{"compound": "Sc7Te", "space_group": "No. 63", "system": "Te-site Se, 1/4 substitution", "method": "PET-OMat-S (machine-learned potential)", "energy of substitution [eV]": -0.68}
{"compound": "WMoS2Se2", "system": "N substituting for S (next to 2 Mo and 1 W) in a sheet, 1 in 12", "method": "r²SCAN", "remark": "doubtful", "ionisation energy [eV]": 5.08}
{"compound": "Y6SbTe3S2", "space_group": "No. 12", "method": "r²SCAN", "a-axis lattice constant [Å]": 7.251, "cell parameter along the b axis [Å]": 12.54, "c-axis lattice parameter [Å]": 7.436, "density [g/cm³]": 5.728, "⟨dNN⟩ [Å]": 2.868, "conventional unit-cell parameter β [deg]": 109.0}
{"compound": "ZrFeP", "space_group": "No. 62", "method": "MACE-MPA-0 (machine-learned potential)", "isotropic shear modulus μ (Hill approximation) [GPa]": 95.24, "E_VRH [GPa]": 244.3, "Voigt-Reuss-Hill Poisson ratio ν_VRH": 0.282, "polycrystalline longitudinal sound velocity [km s⁻¹]": 6.665, "vt (polycrystal) [km s⁻¹]": 3.670, "Debye temperature (elastic) [K]": 506.0}
{"compound": "SrCuF4", "space_group": "I4/mcm", "system": "neutral Cu vacancy, 24-atom cell", "method": "GGA-PBEsol", "total spin magnetic moment of the cell [Bohr magnetons]": 3, "largest local spin magnetic moment μ_spin [Bohr magnetons]": 1.112}
{"compound": "MgAg3In3(10-11) surface", "space_group": "No. 148", "system": "12.7 Å thick", "method": "optPBE-vdW", "remark": "doubtful: it includes the strain energy of another functional's geometry", "surface energy γ [J/m2]": 0.70}
{"compound": "Hf5Ge3", "space_group": "No. 193", "system": "Hf-site Pb (8-fold site), 1/20 substitution", "method": "GGA-PBEsol", "density of states N(E) averaged over approximately EF ± 0.4 eV [states/eV per atom]": 0.539}
{"compound": "Y6Ag6Al15Ge", "space_group": "No. 1", "method": "HSE", "density of states N(E) averaged over approximately EF ± 0.4 eV [states/eV per atom]": 0.321}
{"compound": "Co5CuAl6", "space_group": "No. 65", "method": "GGA-PBEsol", "net spin moment [Bohr magnetons per atom]": 0.05}
{"compound": "HfZr5GaSb2", "space_group": "Amm2", "method": "r2SCAN+D3(BJ)-ATM", "volume [Å³/atom]": 21.6}
{"compound": "SnSi3Ge2C2", "space_group": "No. 6", "method": "PET-OMat-S (machine-learned potential)", "formation enthalpy [eV per atom]": 0.52}
{"compound": "monoclinic digallium trisulfide", "method": "r²SCAN", "a-axis lattice constant [Å]": 11.23, "cell parameter along the b axis [Å]": 6.449, "c-axis lattice parameter [Å]": 7.055, "conventional unit-cell parameter β [deg]": 121.1, "measured": "a = 11.121, b = 6.409, c = 7.012 Å (powder, synchrotron X-ray diffraction, on the paper's own axes)"}
{"compound": "W3MoS2Se6", "space_group": "P-6m2", "system": "neutral S interstitial, 36-atom cell, from the pure elements", "method": "r2SCAN+rVV10", "ΔEf [eV]": 1.33}
{"compound": "In2GaP3", "space_group": "No. 25", "system": "P-site As (site 4 of 4), 1/12 substitution", "method": "r²SCAN", "a-axis lattice constant [Å]": 4.070, "cell parameter along the b axis [Å]": 12.24, "c-axis lattice parameter [Å]": 5.776, "⟨dNN⟩ (dopant site, 4-fold coordination) [Å]": 2.594, "change in cell volume per atom [%]": 0.860}
{"compound": "InGaSSe", "space_group": "No. 156", "system": "freestanding sheet, 4L", "method": "HISS", "calculated energy gap [eV]": 2.09}
{"compound": "Sr2AlO4(001) surface", "space_group": "No. 139", "system": "6.2 Å thick", "method": "HISS", "calculated energy gap [eV]": 0.00}
{"compound": "NaAgInGaTe4", "space_group": "I-4", "method": "PBEsol0", "calculated energy gap [eV]": 1.52}
{"compound": "LaCuNiGe2(100) surface", "space_group": "No. 129", "system": "6.3 Å thick", "method": "HSE", "density of states N(E) averaged over approximately EF ± 0.2 eV [states/eV per atom]": 0.489}
{"compound": "CuInSn(101) surface", "space_group": "No. 131", "system": "7.3 Å thick", "method": "vdW-DF-cx", "density of states N(E) averaged over approximately EF ± 0.2 eV [states/eV per atom]": 0.392}
{"compound": "SrPtGe3", "space_group": "I4mm", "system": "(100) surface, 6.7 Å film", "method": "GGA-PBEsol", "E_vac − EF [eV]": 4.00}
{"compound": "Ti10B5CSi4", "space_group": "Pm", "method": "PET-MAD-S 1.6 (machine-learned potential)", "isotropic shear modulus μ (Hill approximation) [GPa]": 92.36, "E_VRH [GPa]": 230.0, "highest Γ-point phonon frequency of the simulation cell [cm-1]": 666.0, "mixing enthalpy with respect to R-3m Ti5C3Si2 and R-3m Ti5B3Si2 [meV per atom]": -6.351, "Voigt-Reuss-Hill Poisson ratio ν_VRH": 0.245, "polycrystalline longitudinal sound velocity [km s⁻¹]": 8.143}
{"compound": "In4Al3AsSb6", "space_group": "No. 8", "system": "neutral As self-interstitial, 42-atom supercell", "method": "PBE0-1/3", "calculated largest Eg near the Fermi energy [eV]": 1.114, "total spin magnetic moment of the cell [Bohr magnetons]": 1, "largest local spin magnetic moment μ_spin [Bohr magnetons]": 0.141}
{"compound": "Ta2NbO6", "space_group": "No. 136", "system": "neutral Ta vacancy, 36-atom supercell, referenced to the pure elements", "method": "HSE", "remark": "doubtful: it includes the strain energy of another functional's geometry", "ΔEf [eV]": 1.23}
{"compound": "TiS3 (titanium trisulphide)", "space_group": "No. 11", "method": "HSE06+D3(BJ)", "calculated largest Eg near the Fermi energy [eV]": 1.083, "calculated HOMO-LUMO gap [eV]": 1.083, "measured": "band gap = 1.3 eV"}
{"compound": "Sn3TeSe3(001) surface", "space_group": "No. 11", "system": "11.6 Å thick", "method": "LDA", "remark": "doubtful", "density of states N(E) averaged over approximately EF ± 0.2 eV [states/eV per atom]": 0.486}
{"compound": "Sn2SiSe4", "space_group": "No. 8", "method": "r²SCAN", "volume [Å³/atom]": 31.0}
{"compound": "Zr7C3N4", "space_group": "No. 12", "system": "neutral Zr vacancy (site 1 of 4), 42-atom supercell, referenced to the pure elements", "method": "OFR2", "remark": "doubtful: it includes the strain energy of another functional's geometry", "ΔEf [eV]": 5.96}
{"compound": "YAgS2", "system": "(001) slab, thickness t ≈ 12 Å (ordered-cell indices), O substitution at the outermost S sites", "method": "GGA-PBEsol", "calculated energy gap [eV]": 0.96}
{"compound": "InSiO3", "space_group": "P-31m", "method": "GGA-PBEsol", "remark": "without LO-TO splitting", "ω_max(Γ) [cm-1]": 797}
{"compound": "orthorhombic SrCuO2", "method": "HSE", "remark": "doubtful: the k-points may have missed a band edge, or a crossing of bands", "density of states N(E) averaged over approximately EF ± 0.4 eV [states/eV per atom]": 0.101}
{"compound": "YbVO4 (ytterbium vanadate)", "space_group": "No. 141", "system": "(100) face, 3.5 Å thick", "method": "GGA-PBEsol", "surface energy γ [J/m2]": 0.71}
{"compound": "Ga4Se3S", "space_group": "No. 12", "system": "freestanding sheet, 1-layer", "method": "HISS+SOC", "remark": "doubtful", "ionisation energy [eV]": 6.67}